[r2SCAN+U] orthorhombic BaFeSi4O10 (P21212): atomic volume = 14.2 A^3/atom; vs experimental value: volume = 13.62 Å³/atom (diffraction)
[r2SCAN+rVV10] CuRuO5 (I4/mmm): net magnetization = 0.00 μ_B/atom
[r2SCAN] rhombohedral NaFe4N4(0001) (R-3m): γ_surf = 0.99 J/m2
[r2SCAN] orthorhombic YAlMoN4 (I222): net magnetization = 0.00 μ_B/atom
[r2SCAN+rVV10] AlGe5Bi2 (Pm): atomic volume = 25.6 A^3/atom
[r2SCAN] trigonal Ga2RuO6 (P321): net magnetization = 0.22 μ_B/atom
[r2SCAN+U] Ba6Ni5O15 (R32): formation energy per atom = -1.98 eV atom⁻¹
[r2SCAN+U] cubic Ca3Co3Fe2O12 (Ia-3d): formation energy per atom = -1.90 eV atom⁻¹
[r2SCAN+rVV10] trigonal IrSbTe4 (P-3m1): crystal density = 8.24 g/cm3, ΔE vs. competing phases = 145 meV/atom, cohesive energy = 3.50 eV atom⁻¹, DOS(EF) = 0.48 per eV per atom
[r2SCAN] monoclinic Sc2HfN (C2/m): net magnetization = 0.00 μ_B/atom
[r2SCAN+rVV10] trigonal Zn4PF5 (P31m): net magnetization = 0.00 μ_B/atom
[r2SCAN+U] monoclinic Co2GeO5 (P21/c): net magnetization = 0.00 μ_B/atom
[r2SCAN+DMFT at 600 K, paramagnetic] hexagonal LiNiN (P-6m2), double counting: following, bands: r2scan, kelvin: 600: charge gap of the paramagnetic DMFT solution = 0.0 eV, effective mass enhancement from dynamical mean-field theory = 1.30, Sommerfeld coefficient γ per formula unit from DMFT = 2.8 mJ/(mol K²), maximum persistent local moment μ_loc (one Cartesian component, paramagnetic DMFT) = 0.10 Bohr magnetons, largest DMFT instantaneous on-site magnetic moment (z component) = 1.08 Bohr magnetons
[r2SCAN+rVV10] monoclinic TcCCl7 (P21/c): crystal density = 2.77 g/cm3, ΔE vs. competing phases = 8 meV/atom, cohesive energy = 3.32 eV atom⁻¹
[r2SCAN+rVV10] hexagonal NaCdBi (P63mc): shear modulus = 19 GPa, Young's modulus E = 48 GPa
[r2SCAN] monoclinic SrRu2Si (P21/m): formation energy per atom = -0.40 eV atom⁻¹
[r2SCAN+rVV10] orthorhombic NaPb2BiTeSe3 (Pmmm): net magnetization = 0.00 μ_B/atom
[r2SCAN+rVV10] rhombohedral Ra2Sb2Te3(01-12) (R-3m): γ_surf = 0.37 J/m2
[r2SCAN] monoclinic K3SnOF5(011) (P21): γ_surf = 0.34 J/m2
[r2SCAN] MAB phase Mn2AlB2: crystal density = 5.49 g/cm3, ΔE vs. competing phases = -12 meV/atom, cohesive energy = 4.88 eV atom⁻¹, DOS(EF) = 0.36 per eV per atom
[r2SCAN] rhombohedral Li2Y2Ge2Mo9O24 (R3m): net magnetization = 0.00 μ_B/atom
[r2SCAN] trigonal Cu2MoO3 (P3), NM calculation: formation energy per atom = -1.28 eV atom⁻¹
[PBEsol] rhombohedral AcFeNi2 (R-3m): bulk modulus = 96 GPa
[r2SCAN] tetragonal YCrMoN4 (P4122): crystal density = 5.76 g/cm3, ΔE vs. competing phases = 140 meV/atom, cohesive energy = 5.53 eV atom⁻¹
[r2SCAN] hexagonal CoS (P63mc): shear modulus = 33 GPa, Young's modulus E = 86 GPa
[r2SCAN] trigonal Ni3Mo8N12 (P312): formation energy per atom = -0.40 eV atom⁻¹
[r2SCAN] tetragonal VPd5 (P4/mmm): atomic volume = 14.7 A^3/atom
[r2SCAN+DMFT at 600 K with a fixed double counting] orthorhombic CrMn2SiC (Cmcm), double counting: fixed, bands: r2scan, kelvin: 600: relative DMFT spectral weight of the magnetic ions at the poorer gap edge (taken as 0 for no gap or a gap set by a wide band) = 0.00 %
[r2SCAN+U] Ni3O4 (Cmmm): maximum local moment m_max = 1.66 Bohr magnetons, saturation magnetization = 0.00 T, lowest energy among non-FM spin configurations, referenced to FM = -105 meV per magnetic atom
[r2SCAN] monoclinic Sr3ZrSe5 (C2/m): atomic volume = 32.0 A^3/atom
[r2SCAN+rVV10] GeSeS3 (C2221): formation energy per atom = -0.17 eV atom⁻¹
[r2SCAN] trigonal Li3ScNi2 (P3): formation energy per atom = -0.20 eV atom⁻¹